Q: What does SevenNet-l3i5 (machine-learned potential) give for the Ti-W-Ni compound Ti<sub>2</sub>WNi [P4/mmm]?
A: The elastic constant C44 is 47.70 GPa, the Poisson's ratio (Hill average) is 0.381, the longitudinal speed of sound in a polycrystal is 4.903 km/s, the transverse speed of sound in a polycrystal is 2.153 km/s and the elastic Debye temperature is 294.7 K.

Task: estimate the DFT-r2SCAN result for L12-ordered CoPt<sub>3</sub>.
Answer: volume 14.5 Å³/atom
In the lab, it shows a volume of 14.06 Å³/atom (diffraction).

Q: What does DFT-HSE06 give for silver zinc lead telluride (Ag<sub>2</sub>ZnPbTe<sub>4</sub>) [I-4]?
A: The volume is 33.2 Å³/atom.

Task: estimate the DFT-PBEsol result for YHfCu4Al2 [P-6m2].
Answer: volume 15.8 Å³/atom

Task: estimate the DFT-r2SCAN result for the Ir-Cu-Pt compound Ir<sub>2</sub>Cu<sub>2</sub>Pt [C2/m].
Answer: volume 13.5 Å³/atom

Task: estimate the DFT-HSE06 result for Sr2AsI [R-3m].
Answer: computed band gap 2.19 eV

Q: What does DFT-HSE06 give for SrSnSb2O8 [C2/m]?
A: The computed band gap is 3.34 eV.

Q: What does CHGNet 0.3.0 (machine-learned potential) give for Ba2Sc2O5 [P4/mmm] (at 3 GPa) (remark: without LO-TO splitting)?
A: The highest zone-center phonon frequency is 673 cm-1.

Q: What does PET-OMAD-S (machine-learned potential) give for cesium sodium sulfide (CsNaS) [R-3m]?
A: The volume is 33.3 Å³/atom.
In the lab, CsNaS (P4/nmm) shows a volume of 30.43 Å³/atom (diffraction).

Task: estimate the DFT-PBEsol result for PbZn<sub>4</sub>S<sub>2</sub>Se<sub>3</sub> [R3m].
Answer: hole mass (harmonic mean over directions) 0.378 m_e

Q: What does DFT-r2SCAN give for B20 NiSi [P2<sub>1</sub>3] (+2.4% uniaxial strain along [001])?
A: The lowest optical phonon at the zone centre (negative if imaginary) is 97.60 cm⁻¹.

Task: estimate the rSCAN result for the Mg-Ru-Ga compound Mg<sub>2</sub>RuGa [P6<sub>3</sub>/mmc].
Answer: density of states within about 0.2 eV of the Fermi level 0.476 states/eV per atom